Co5(P2O7)4 in No. 2 by r2SCAN+U => volume 13 A^3/atom
LaPO4 in I41/amd by r²SCAN => volume 14 A^3/atom [experiment: LaPO4 (P21/c): volume 12.66 Å³/atom (diffraction)]